Simulation summary

At the GGA-PBEsol level, Ag3Li2Cd (P-3m1) (remark: doubtful) shows an energy of mixing ΔE<sub>mix</sub> (reference states: AgCd and AgLi, both in space group Pm-3m) of -35.26 meV/atom. According to rVV10, a (11-20)-oriented film of In<sub>2</sub>PSb (roughly 9 Å in thickness, a {110} face of the cubic parent, outermost antimony substituted with bismuth) has an IP of 4.69 eV. According to optB86b-vdW, the (11-20) surface of InGaMgO4 (R3m) (8.3 Å film) has a calculated E<sub>gap</sub> of 1.94 eV. According to PBE+D3(BJ), As substituting for Se in W2S3Se (P-3m1) (1 in 6) has a substitution energy E<sub>sub</sub> of 1.48 eV. At the mBJ level, AlGaO3 (R3c) shows an effective mass of electrons of 0.40 m0. According to GGA-PBEsol, Na4H3F (Pm-3m) has an ε(0) of 8.0. According to GGA-PBEsol, LuNi<sub>2</sub>B<sub>2</sub>C (lutetium nickel borocarbide) (I4/mmm) has a mean density of states in a window of roughly ±0.2 eV centred on E<sub>F</sub> of 0.486 states/eV per atom. At the PBE+D3 level, Sb<sub>4</sub>Se<sub>3</sub>SI<sub>4</sub> (Pm) shows an energy of mixing ΔE<sub>mix</sub> (reference states: SbSeI and SbSI, both in space group Pnma) of 1.925 meV/atom. According to GGA-PBE, dhcp cobalt metal(0001) surface (14.1 Å thick) has a net magnetic moment μ of 1.64 μB per atom. At the GFN1-xTB (tight binding) level, TiNbS<sub>4</sub> (Pmn2<sub>1</sub>) (remark: doubtful: it relaxed to a cell whose proportions differ from the given one's by over 8%) shows a volume per atom of 16.5 A^3/atom. At the GGA-PBE level, MgSnO<sub>2</sub> (P4/nmm) shows a volume per atom of 14.3 A^3/atom. According to HSE06@PBE, SnSi<sub>2</sub>Ge<sub>3</sub>(010) surface (Imm2) (6.1 Å layer with hydrogen surface passivation) has an EA of 3.16 eV. According to HSE06@PBE, SnSiO<sub>4</sub> (P-42<sub>1</sub>m) has a calculated direct gap E<sub>g</sub>,dir of 3.585 eV. According to HSE06 hybrid DFT, a sheet of HfZr3Se4Te4 (remark: doubtful: it includes the strain energy of another functional's geometry) has a mixing energy relative to isostructural HfSeTe and ZrSeTe sheets of -0.140 meV/atom. According to DFT-LDA, the (010) surface of TiVS2 (Pmc21) (17.4 Å film) has a workfunction of 3.18 eV. According to r2SCAN meta-GGA, W<sub>2</sub>S<sub>3</sub>O<sub>3</sub> (Fmmm) has a S–neighbour distance averaged over the 2 closest atoms of 2.340 Å. According to MACE-MPA-0 (machine-learned potential), Ga<sub>3</sub>In<sub>4</sub>AlN<sub>8</sub> (P-4) has an elastic modulus C<sub>44</sub> of 90.82 GPa, a highest zone-center phonon frequency of the computed cell of 679.5 cm⁻¹, an energy of mixing ΔE<sub>mix</sub> (reference states: In<sub>5</sub>Ga<sub>3</sub>N<sub>8</sub> and Al<sub>5</sub>Ga<sub>3</sub>N<sub>8</sub>, both in space group P-4) of 13.45 meV/atom, a Voigt-Reuss-Hill Poisson ratio ν<sub>VRH</sub> of 0.294, a H<sub>V</sub> (empirical estimate) of 9.551 GPa and an isotropic aggregate V<sub>P</sub> of 5.921 km s⁻¹. At the HSE06 hybrid DFT level, BN (boron nitride) (P-6m2) shows a calculated E<sub>gap</sub> of 5.62 eV. Experiment gives it an optical gap of 6.04 eV (deep-UV cryogenic micro-photoluminescence of the exciton). At the GGA-PBE level, Sc6In2CN (Fm-3m) shows a bulk modulus of 102 GPa. According to r2SCAN meta-GGA, a Pb<sub>Al</sub> center (site 2 of 3) in Al<sub>5</sub>InAs<sub>6</sub> (P-3m1) (doped with 20% lead) has an a of 3.862 Å, a unit-cell edge length c of 19.07 Å, an avg. dopant–NN distance (8 neighbors) of 3.148 Å and a relative change in volume per atom of 8.421 %. At the SCAN level, Ge substituting for Si (site 1 of 2) in HfZrSi2O8 (I-4m2) (1 in 6) shows a calculated widest gap in the density of states around E<sub>F</sub> of 5.172 eV and a calculated HOMO-LUMO gap of 5.172 eV. According to vdW-DF-cx, BiSnSbTe<sub>4</sub> (R3m) has an E<sub>form</sub> of -0.23 eV per atom. According to GGA-PBEsol, a V<sub>Al</sub><sup>0</sup> center in Al<sub>2</sub>NiMn (P4/mmm) (relative to the pure elements, supercell of 32 atoms) has a formation energy E<sub>f</sub> of 2.93 eV. According to PET-OMat-S (machine-learned potential), a Se<sub>i</sub><sup>0</sup> center in In<sub>2</sub>TeSe (P4/mmm) (relative to the pure elements, supercell of 32 atoms) has a formation energy E<sub>f</sub> of 0.59 eV. At the r2SCAN meta-GGA level, the (11-20) ZnK4P2 surface (R-3m, No. 166) (film 14.2 angstroms in thickness) shows a calculated direct gap E<sub>g</sub>,dir of 0.806 eV. At the HSE06@PBE level, W<sub>2</sub>CdZn<sub>5</sub>N<sub>8</sub> (P1) shows a calculated E<sub>gap</sub> of 3.45 eV. According to PBE+D3, a V<sub>Te</sub><sup>0</sup> center (next to 3 Bi, 1 In and 2 Sb) in a sheet of InBi<sub>2</sub>SbTe<sub>6</sub> (20-atom host supercell) has a calculated HOMO-LUMO gap of 0.000 eV. According to PET-OMat-S+D3(BJ) (machine-learned potential), BiSb<sub>3</sub>Te<sub>6</sub> (Pm) has a VRH shear modulus G of 15.97 GPa and a Young's modulus (Voigt–Reuss–Hill average) of 40.68 GPa. Experiment gives Bi0.5Sb1.5Te3 (alloy, R-3m) a shear modulus of 21.1 GPa (initial sample before powdering, 4 mass% excess Te, ultrasonic) and a Young's modulus of 42 GPa (polycrystal, hot pressed, PEM). According to GGA-PBEsol, S substituting for N in TaMoN2 (P-3m1) (1 in 18) has an a of 2.891 Å, a unit-cell edge length c of 5.780 Å, an avg. dopant–NN distance (6 neighbors) of 2.331 Å and a relative change in volume per atom of 2.427 %. According to HSE06@PBE, the (001) surface of ZnSnO3 (C2/m) (6.0 Å film) has a calculated E<sub>gap</sub> of 3.29 eV. Experimentally, ZnSnO3 (phase not stated) has a band gap of 3.5 eV (1e+20 carriers per cm³). At the RPBE level, a V<sub>Ga</sub><sup>0</sup> center in AlGaCu<sub>2</sub>O<sub>4</sub> (P-3m1) (relative to the pure elements, supercell of 32 atoms) (remark: doubtful: it includes the strain energy of another functional's geometry) shows a formation energy E<sub>f</sub> of 6.34 eV. According to SevenNet-l3i5 (machine-learned potential), HfGeO<sub>4</sub> (hafnium germanate) (F222) has a volume per atom of 12.6 A^3/atom. In the lab, HfGeO4 (I41/a) shows a volume of 10.34 Å³/atom (diffraction).